Ag$_5$Cu intermetallic in Pmmm was studied in GGA-PBEsol, where its volume per atom equals 15.8 Å3/atom.

Within GGA-PBEsol, cubic antiperovskite Ca$_3$GeO in Pm$\bar{3}$m (+0.75% [001] uniaxial strain) is found to have a min. optical phonon freq. at Γ (imag. as negative) of 101.5 cm-1.

NbNiCuIn intermetallic in F$\bar{4}$3m was studied in GGA-PBEsol, where its near-Fermi-level density of states (DOS, window half-width ≈ 0.2 eV) equals 0.572 states/eV per atom, its average Fermi velocity equals 3.608 10⁵ m/s, its Voigt–Reuss–Hill shear modulus equals 53.60 GPa, its modulus of elasticity (Hill average) equals 145.7 GPa, its c$_{11}$ equals 206.3 GPa and its c$_{12}$ equals 154.4 GPa.

Within r2SCAN meta-GGA, K$_2$HfTeO$_6$ in Fm$\bar{3}$m (+2.4% [001] uniaxial strain) is found to have an E(ε) − E(0) of 7.707 meV/atom and a σ (uniaxial, tension positive) of 7.702 GPa.

barium lanthanum gold oxide (Ba$_2$LaAuO$_6$) in Fm$\bar{3}$m was studied in PET-MAD-S 1.6+D3(BJ) (machine-learned potential), where its longitudinal wave velocity of the polycrystalline aggregate equals 4.963 km s⁻¹, its S-wave velocity of the polycrystalline material equals 2.542 km s⁻¹ and its Debye temperature from elastic wave velocities equals 337.5 K.

indium mercury telluride (In$_2$HgTe$_2$) in P2$_1$/m was studied in HSE06 hybrid DFT, where its ΔH$_f$ equals -0.25 eV atom⁻¹.

lanthanum yttrium copper silicide (LaYCu$_2$Si$_2$) in P$\bar{3}$m1 was studied in vdW-DF2, where its ΔH$_f$ equals -0.59 eV atom⁻¹.

Within HISS, Fr$_2$MoOBr$_5$ in I4mm is found to have a bulk modulus B$_0$ of 8 GPa.

SrB2HfO6 in R-3c (on the lattice of BaB2HfO6) was studied in r2SCAN meta-GGA, where its ε$_s$ equals 12.8.

Hg4Se3Te in Amm2 was studied in GGA-PBEsol, where its ΔH$_f$ equals -0.18 eV atom⁻¹.

B3 zinc oxide (+4.5% [001] uniaxial strain) was studied in TM, where its volume per atom equals 12.0 Å3/atom. In experiments on unstrained ZnO (P63mc), the volume is 11.90 Å³/atom (293 K, diffraction).

Mg$_2$Zn$_2$HfSnO$_8$ in C2/m was studied in HSE06 hybrid DFT, where its conduction-band effective mass equals 0.32 m_0.

K2CaH3F in Immm (-1% biaxial strain in the (001) plane) was studied in WC, where its calculated minimum direct band gap equals 3.235 eV.

Within GGA-PBEsol, Li$_2$Nb$_2$Se$_3$Te in P3m1 is found to have a ΔH$_f$ of -1.01 eV atom⁻¹.

Mg2ScSn in P4/mmm was studied in CHGNet 0.3.0 (machine-learned potential), where its min. optical phonon freq. at Γ (imag. as negative) equals 42.21 cm-1.

ZrWV$_2$ intermetallic in Fm$\bar{3}$m was studied in GGA-PBEsol, where its c$_{44}$ equals 23.27 GPa, its isotropically averaged Drude plasma energy equals 7.118 eV, its directionally averaged resistivity–mean free path product equals 4.475 10⁻¹⁶ Ω m², its isotropic Poisson ratio (VRH) equals 0.409, its longitudinal wave velocity of the polycrystalline aggregate equals 4.827 km s⁻¹ and its S-wave velocity of the polycrystalline material equals 1.894 km s⁻¹.